First-principles data

With HSE06, we obtain for the (001) surface of RbTlAu2I4 (space group I222) (8.7 Å film) a VBM depth below vacuum of 6.62 eV. Calculations on a titanium dopant on a hafnium site (3-fold site) in Hf4SeS (space group P-6m2) (1 in every 16 substituted) with r2SCAN+SOC yield a density of states within about 0.4 eV of the Fermi energy of 0.472 states/eV per atom. Calculations on a Co2Pt4CuAl(010) slab (space group Cm) (6.8 Å thin film) with r²SCAN yield a density of states within about 0.2 eV of the Fermi energy of 0.593 states/eV per atom, a spin polarization P close to the Fermi level of -31.54 % and a largest on-site spin moment of 2.162 μ_B. Calculations on a neutral tin-site vacancy (10-fold site) in BaSn4Sb2 (space group R-3m) (28-atom supercell) with HSE06 (remark: doubtful) yield a density of states within about 0.4 eV of the Fermi energy of 0.392 states/eV per atom. With PET-MAD-S 1.6 (machine-learned potential), we obtain for CsRbBr2F2 (space group Cmcm) an E_form of -2.05 eV per atom. Calculations on the (110) surface of Fe2HfF8 (space group I-42m) (7.0 Å film) with HSE06 yield a surface energy of 0.55 J/m^2. Calculations on Pb3SnSeTe3 (space group R3m) with BLYP (remark: doubtful: the cell may not be fully relaxed) yield a calculated largest eigenvalue gap in the neighborhood of the Fermi level of 0.571 eV and a calculated gap between the highest occupied and lowest unoccupied levels of 0.571 eV. With PBEsol, we obtain for PtSbAs (space group P213) a volume of 20.1 Å3/atom. With PBEsol, we obtain for Mg2Sc2Cu (space group I4/mmm) an incompressibility of 57 GPa. Calculations on a Sn2BiSbSe5(010) slab (space group Cm) (8.8 Å thin film) with HSE06 yield an electron affinity χ of 4.16 eV. Calculations on the (100) surface of Pt5Zn2Al (space group Pbam) (5.4 Å film) with r2SCAN+SOC (remark: doubtful: it includes the strain energy of another functional's geometry) yield a surface energy of 1.92 J/m^2. With r²SCAN, we obtain for a magnesium dopant on an aluminum site in YAlGeO5 (space group Pbam) (1 in every 4 substituted) a unit-cell parameter a of 7.220 Å, a unit cell dimension b of 8.420 Å, a lattice constant c of 5.672 Å, an avg. dopant–NN distance (6 neighbors) of 1.991 Å and a relative change in volume per atom of 1.794 %. Calculations on CsKIn3 (space group I4/mmm) with LDA+SOC yield a volume of 35.1 Å3/atom. With r²SCAN, we obtain for HfTa3C2 (space group P-3m1) an E_form of -0.73 eV per atom. Calculations on a neutral zinc-site vacancy in IrRh6Zn (space group P4/mmm) (32-atom supercell) with PBEsol yield a density of states within about 0.4 eV of the Fermi energy of 1.126 states/eV per atom. With HISS, we obtain for a GdNiAl(10-10) slab (space group P-62m) (5.9 Å thin film) a work function of 2.77 eV. With HSE06, we obtain for a Hf2Ni2Sn(101) slab (space group P42/mnm) (9.7 Å thin film) (remark: doubtful: it includes the strain energy of another functional's geometry) a surface energy of 1.80 J/m^2. With r²SCAN, we obtain for the (010) surface of CdZn3S3Se (space group Cm) (5.9 Å film) a surface energy of 0.46 J/m^2. Calculations on a neutral tantalum-site vacancy (next to 3 N and 3 O) in SrTaNO2 (space group Pm) (30-atom supercell) with MS1 yield a M_tot per cell of 1 μ_B and a largest on-site spin moment of 0.323 μ_B. With PBEsol, we obtain for CaNb2IrPt (space group Fmm2) an incompressibility of 148 GPa. With BEEF-vdW, we obtain for a 2D slab of YBiO2I2 (space group P4mm) (2-layer-thick film) (remark: doubtful) a VBM depth below vacuum of 6.50 eV. With r²SCAN, we obtain for Mg2Y2Pd8Sn3Pb (space group Cm) a volume of 18.4 Å3/atom. Calculations on a 2D slab of H3OBr (space group R3m) (3-layer-thick film) with HSEsol (remark: doubtful) yield an electron affinity χ of 3.28 eV. Calculations on a (110)-oriented film of Cs2CrF6 (around 13 angstroms thick, outermost fluorine swapped out for hydrogen) with r²SCAN yield a magnetization M of 0.22 Bohr magnetons per atom. With PET-MAD-S 1.6 (machine-learned potential), we obtain for a La2Cu2GeSn(11-20) slab (space group P-6m2) (8.8 Å thin film) a surface energy of 1.25 J/m^2. Calculations on SrNiSn2 (space group P21/m) with r²SCAN yield a density of states within about 0.4 eV of the Fermi energy of 0.481 states/eV per atom. Calculations on a neutral gallium self-interstitial in Ca2Ga7Ge (space group P-4m2) (30-atom supercell) with r²SCAN yield a maximum host-atom displacement of 0.800 Å. As measured, Ta (Im-3m) has a volume of 18.06 Å³/atom (diffraction). With WC, we obtain for Ta (space group Im-3m) a volume of 17.7 Å3/atom. Calculations on a zinc dopant on a boron site in CuHg2BSe4 (space group I-4) (1 in every 5 substituted) with r²SCAN yield a calculated gap between the highest occupied and lowest unoccupied levels of 0.000 eV. Calculations on a MgLu2TiO6(010) slab (space group P21/c) (11.1 Å thin film) with HSE06 yield an electron affinity χ of 2.23 eV. Calculations on a tungsten dopant on a molybdenum site in Ti6MoFe (space group I4/mmm) (1 in every 4 substituted) with HSE06 yield a density of states within about 0.4 eV of the Fermi energy of 0.893 states/eV per atom. With SOGGA, we obtain for an antimony dopant on a germanium site (site 2 of 3) in SnGe3Si10 (space group R3m) (1 in every 9 substituted) (remark: doubtful: it includes the strain energy of another functional's geometry) a substitution energy E_sub of 1.03 eV.